Computed values

r2SCAN+U gives LaMn3V4O12 in Im-3, No. 204 a site magnetic moment (max.) of 3.64 μ_B, a saturation magnetic polarisation Js of 1.11 T and a magnetic energy difference ΔE = E_other − EFM (lowest-energy other order) of 21 meV per magnetic atom.
r2SCAN gives SrV3Si2 in P4/mmm, No. 123 an atomic volume of 16.6 Å3/atom.
r2SCAN+DMFT at 600 K with a fixed double counting, paramagnetic predicts that Ti11Mn8SnH8 in C2/m, No. 12 (double counting: fixed, bands: r2scan, kelvin: 600) has a DMFT bandgap Eg in the PM phase of 0.0 eV, a maximum persistent local magnetic moment along one axis in the paramagnetic state (DMFT) of 0.93 μ_B and a largest single-axis instantaneous local moment from dynamical mean-field theory of 2.16 μ_B.
r2SCAN+U gives CuOsO3 in R-3c, No. 167 an atomic volume of 10.3 Å3/atom.
r2SCAN+rVV10 gives Mn2HfSe4 in P2/c, No. 13 a computed energy band gap of 0.81 eV.
In the lab, PdTe2 (trigonal layered CdI2-type, P-3m1) shows a bulk modulus of 62.9 GPa (powder, 300 K, high-pressure XRD). r2SCAN predicts that palladium ditelluride in P63mc, No. 186 has a B0 of 40 GPa.
r2SCAN predicts that TiNiH3 in Cmcm, No. 63 has a formation energy of -0.35 eV/atom.
r2SCAN gives a Hf3Te(001) slab in C2/m, No. 12 a workfunction of 4.73 eV.